FeGeO3 clinopyroxene (C2/c): calculated and measured properties

Volume: calculated: r2SCAN+U 11.48 Å³/atom; HSE06 hybrid DFT 11.52 Å³/atom; PET-OMat-S (machine-learned potential) 11.92 Å³/atom; GGA-PBEsol 11.01 Å³/atom; r2SCAN meta-GGA 11.32 Å³/atom; PBE+U 11.93 Å³/atom | lab: 11.40 Å³/atom (diffraction); 11.36 Å³/atom (diffraction); 11.36 Å³/atom (diffraction); 11.36 Å³/atom (diffraction)
Néel temperature: calculated: r2SCAN+U 27 K | lab: 51 K (clinopyroxene, upper transition; second antiferromagnetic transition at 14 K, magnetic susceptibility); 45 K (roughly, by neutron diffraction, on a powder)